{"formula": "rock-salt InAs", "case": "uniaxial strain ∥ [110]: -3%", "xc": "HSE06", "remark": "without LO-TO splitting", "ω_max(Γ) [cm^-1]": 124, "observed": "unstrained InAs (F-43m): highest zone-centre phonon 214.8 cm⁻¹"}
{"formula": "ZrTi2W", "sg": "No. 123", "xc": "PBEsol", "remark": "without LO-TO splitting", "ω_max(Γ) [cm^-1]": 260}
{"formula": "PdCu4", "sg": "I4/m", "case": "+1.5% uniaxial strain along [001]", "xc": "r2SCAN", "remark": "without LO-TO splitting", "ω_max(Γ) [cm^-1]": 226}
{"formula": "In4AlP4Bi", "sg": "No. 44", "xc": "r2SCAN", "remark": "without LO-TO splitting", "ω_max(Γ) [cm^-1]": 388}
{"formula": "Rh2O3(II)-type Ga2O3", "case": "+1% biaxial strain parallel to (010), zero out-of-plane strain", "xc": "PBEsol", "remark": "without LO-TO splitting", "ω_max(Γ) [cm^-1]": 686, "observed": "unstrained Ga2O3 (β, C2/m): highest zone-centre phonon 766.7 cm⁻¹ (298 K, Ag(10), highest Raman-active mode)"}
{"formula": "BaPb2MgO", "sg": "P4/mmm", "xc": "PBEsol", "remark": "without LO-TO splitting", "ω_max(Γ) [cm^-1]": 323}
{"formula": "K3AgTe", "sg": "No. 176", "xc": "SevenNet-l3i5 (machine-learned potential)", "remark": "without LO-TO splitting", "ω_max(Γ) [cm^-1]": 184}
{"formula": "Hf4Al2CB", "sg": "No. 164", "xc": "PET-MAD-S 1.6 (machine-learned potential)", "remark": "without LO-TO splitting", "ω_max(Γ) [cm^-1]": 591}
{"formula": "Ba2Zn3Sn", "sg": "No. 25", "xc": "PET-OMat-S (machine-learned potential)", "remark": "without LO-TO splitting", "ω_max(Γ) [cm^-1]": 169}
{"formula": "TaNb3CN3", "sg": "P3m1", "xc": "SevenNet-0 (machine-learned potential)", "remark": "without LO-TO splitting", "ω_max(Γ) [cm^-1]": 634}
{"formula": "VO2", "sg": "Fm-3m", "case": "on the lattice of CrO2", "xc": "PET-OMat-S (machine-learned potential)", "remark": "without LO-TO splitting", "ω_max(Γ) [cm^-1]": 560, "observed": "unstrained VO2 (low-temperature phase, P21/c): highest zone-centre phonon 710 cm⁻¹ (infrared-active, E perpendicular to a_m, infrared spectroscopy)"}
{"formula": "MgY2Co2", "sg": "Immm", "case": "at 1.5 GPa", "xc": "HSE06", "remark": "without LO-TO splitting", "ω_max(Γ) [cm^-1]": 275}
{"formula": "Ge6SSeTe4", "sg": "No. 156", "case": "(0001) plane strained biaxially by -3%", "xc": "rVV10", "remark": "without LO-TO splitting", "ω_max(Γ) [cm^-1]": 234}
{"formula": "NaTaF6", "sg": "No. 225", "xc": "PET-MAD-S 1.6 (machine-learned potential)", "remark": "without LO-TO splitting", "ω_max(Γ) [cm^-1]": 693}
{"formula": "In2Al2AsBi3", "sg": "No. 160", "xc": "PBEsol", "remark": "without LO-TO splitting", "ω_max(Γ) [cm^-1]": 334}
{"formula": "RhAg5", "sg": "P4/mmm", "xc": "PBEsol", "remark": "without LO-TO splitting", "ω_max(Γ) [cm^-1]": 201}
{"formula": "B11 TiCu", "xc": "SevenNet-l3i5 (machine-learned potential)", "remark": "without LO-TO splitting", "ω_max(Γ) [cm^-1]": 288}
{"formula": "Cs5H3F2", "sg": "No. 12", "case": "(001) plane strained biaxially by +1.2%", "xc": "PBEsol", "remark": "without LO-TO splitting", "ω_max(Γ) [cm^-1]": 645}
{"formula": "rock-salt GaTe", "xc": "PET-OMAD-S (machine-learned potential)", "remark": "without LO-TO splitting", "ω_max(Γ) [cm^-1]": 81, "observed": "GaTe (monoclinic, C2/m): highest zone-centre phonon 283.8 cm⁻¹ (angle-resolved polarized Raman)"}
{"formula": "BN", "sg": "No. 42", "case": "+4.5% shear, axes [001] and [100]", "xc": "LDA", "remark": "without LO-TO splitting", "ω_max(Γ) [cm^-1]": 1404, "observed": "unstrained BN (hexagonal, P63/mmc): highest zone-centre phonon 1370 cm⁻¹ (Lorentz oscillator parameters from literature infrared data)"}
{"formula": "Y2Au2Te", "sg": "P-6m2", "xc": "HSEsol", "remark": "without LO-TO splitting", "ω_max(Γ) [cm^-1]": 177}
{"formula": "BiIn3Se6", "sg": "No. 6", "xc": "r2SCAN+D3(BJ)", "remark": "without LO-TO splitting", "ω_max(Γ) [cm^-1]": 216}
{"formula": "A15 Ta3Au", "case": "+1% biaxial strain parallel to (001), zero out-of-plane strain", "xc": "r2SCAN", "remark": "without LO-TO splitting", "ω_max(Γ) [cm^-1]": 222}
{"formula": "Ag2CdGeS3Se", "sg": "No. 8", "xc": "HSE06", "remark": "without LO-TO splitting", "ω_max(Γ) [cm^-1]": 375}